Calculated properties

Ca3Mn2O7 in I4/mmm
functional: r2SCAN
atomic volume: 11.0 Å^3/atom
experiment: Ca3Mn2O7 (Cmcm): volume 11.21 Å³/atom (diffraction)

InCu₂BS₄ in I4̄, no. 82
functional: r²SCANh
atomic volume: 17.5 Å^3/atom

AgZnInTe3 in C2221
functional: HSEsol
atomic volume: 31.1 Å^3/atom

La2ZrO5 in C2/c
functional: r2SCAN
atomic volume: 15.3 Å^3/atom

ZnCa₃O₄ in P4/mmm, no. 123
functional: r²SCAN+rVV10
atomic volume: 12.7 Å^3/atom

Hg₃BO₇P in Pna2₁, no. 33
functional: r2SCAN
atomic volume: 13.6 Å^3/atom

Sc5Re2C7 in Cmmm
functional: r2SCAN
atomic volume: 12.2 Å^3/atom

Heusler FeCo₂Ge
functional: r2SCAN
atomic volume: 11.6 Å^3/atom